* NaLiMn2O4 (P2), -3% uniaxial strain along [001]: HSEsol computed band gap 3.34 eV
* BST50 (P4/mmm, #123), +2.4% biaxial strain in the (100) plane, other dimensions held: PBEsol energy relative to the unstrained cell 16.91 meV/atom, mean in-plane stress, positive in tension 9.076 GPa
* chromium ditelluride, sheet, -0.8% uniaxial strain along a shortest lattice vector: r2SCAN net magnetic moment 0.84 μB/atom
* Ta2NbWMo2 (Cmm2), -0.5% biaxial strain in the (100) plane: SevenNet-l3i5 (machine-learned potential) energy relative to the unstrained cell 0.609 meV/atom, mean in-plane stress, positive in tension -1.158 GPa
* AlB2-type lutetium disilicide, +1% biaxial strain in the (0001) plane: PBE volume 18.5 Å³/atom; vs observed: unstrained LuSi2 (P6/mmm): volume 16.31 Å³/atom (diffraction)
* MnCoAgSn (F-43m), +1.6% uniaxial strain along [111], other dimensions held: LDA net magnetic moment 0.98 μB/atom
* GeSb2SeTe3, sheet, -2.4% biaxial strain in its plane: r2SCAN (remark: doubtful) electron affinity 4.23 eV
* antimony sulfide (R3̄m, #166), +1.2% biaxial strain in the (0001) plane: r²SCAN+D3(BJ) computed smallest direct gap 0.507 eV; vs observed: unstrained Sb2S3 (Pnma): smallest direct gap 1.72 eV (single crystal, optical absorption)
* niobium nitride (P6₃mc, #186): PBEsol formation energy -0.92 eV/atom; vs observed: NbN (phase not stated): formation enthalpy -59 kcal/mol (298 K)
* indium gallium arsenide (In₃GaAs₄) (P4̄3m, #215): PBE Vickers hardness (empirical estimate) 4.218 GPa, longitudinal speed of sound in a polycrystal 4.091 km/s, transverse speed of sound in a polycrystal 2.301 km/s, elastic Debye temperature 250.8 K
* lanthanum ruthenium germanide (LaRu₂Ge₂) (I4/mmm, #139), -2% biaxial strain in the (110) plane: PBEsol density of states within about 0.2 eV of the Fermi level 0.456 states/eV per atom, energy relative to the unstrained cell 12.65 meV/atom, mean in-plane stress, positive in tension -5.681 GPa
* NbWO4 (Cmmm): r2SCAN (remark: doubtful: the average over energy may be far from the value at the Fermi level itself, and can even change the other way) density of states within about 0.2 eV of the Fermi level 0.478 states/eV per atom
* CaHgOS (P6₃mc, #186), +1.6% biaxial strain in the (0001) plane: r2SCAN lowest optical phonon at the zone centre (negative if imaginary) 14.38 cm⁻¹
* sodium cobalt manganese oxide (Na₂CoMnO₄) (I4̄m2, #119): PET-OMat-S (machine-learned potential) (remark: without LO-TO splitting) highest zone-center phonon frequency 565 cm-1
* Sc₃Ta₂N₃O₄ (I4̄m2, #119): PW91 density of states within about 0.4 eV of the Fermi level 0.419 states/eV per atom
* Ge₃Sn (R3m, #160): r2SCAN formation energy 0.05 eV/atom
* germanium (P4₃2₁2, #96), +1.5% uniaxial strain along [110]: PBE lattice constant a 6.048 Å, lattice constant c 7.144 Å, density 5.540 g/cm³, mean distance to the nearest neighbour 2.526 Å, shortest distance from Ge to its first shell of neighbours 2.524 Å, longest distance from Ge to its first shell of neighbours 2.557 Å; vs observed: Ge (γ, tP12, P43212): density 5880 kg/m³ (metastable, decompressed from high pressure); unstrained Ge (st12, P43212): a = 5.93, c = 6.98 Å
* Gd2AuGeSi2 (Fmmm): PBE+U lattice constant a 8.323 Å, lattice constant b 8.333 Å, lattice constant c 14.47 Å
* indium aluminum arsenide (InAl₃As₄) (Amm2, #38): r2SCAN volume 24.2 Å³/atom
* CsCl-type PdIn, at 7.5 GPa: rSCAN density of states within about 0.2 eV of the Fermi level 0.298 states/eV per atom, mean Fermi velocity 11.93 10⁵ m/s
* InGaAl₂S₅O (P1, #1), +3% biaxial strain in the (001) plane: PBEsol volume 19.6 Å³/atom
* CsKAgInCl₆ (P4/nmm, #129): PET-MAD-S 1.6 (machine-learned potential) volume 28.4 Å³/atom
* HfSiC2 (R3m), +0.5% uniaxial strain along [1-100]: PBE lowest optical phonon at the zone centre (negative if imaginary) 131.1 cm⁻¹, mean electronic relative permittivity 11.82, long-wavelength refractive index (mean over directions) 3.438
* platinum ruthenium nickel silicide (Pt₂RuNiSi₄) (Pm, #6), at 12 GPa: MACE-MPA-0 (machine-learned potential) volume 13.5 Å³/atom
* germanium monosulfide, sheet: rVV10 (remark: doubtful: it relaxed to a cell whose proportions differ from the given one's by over 8%) electron affinity 3.47 eV
* NbWSi2 (Pmmm), at 3 GPa: PET-OMat-S (machine-learned potential) volume 15.0 Å³/atom
* hafnium zinc silicide (Hf₄ZnSi) (I422, #97), +1% uniaxial strain along [110]: PBE density of states within about 0.2 eV of the Fermi level 1.022 states/eV per atom, energy relative to the unstrained cell 0.855 meV/atom, uniaxial stress, positive in tension 1.488 GPa
* Y-Ag-Ga compound Y₂AgGa (P4/mmm, #123): LAK volume 24.6 Å³/atom
* hcp yttrium (P6₃/mmc, #194), at 1.5 GPa: PBEsol density of states within about 0.2 eV of the Fermi level 1.917 states/eV per atom
* CsPbBr₂I (P4/mmm, #123): PBEsol (remark: doubtful: the k-mesh, or the interpolation on it, may be too coarse) mean electronic relative permittivity 4.550, long-wavelength refractive index (mean over directions) 2.133
* ScInN2 (P4/mmm): PBEsol (remark: doubtful) mean electronic relative permittivity 10.79
* SbTiO3 (P4mm): PBE+rVV10L+U net magnetic moment 0.18 μB/atom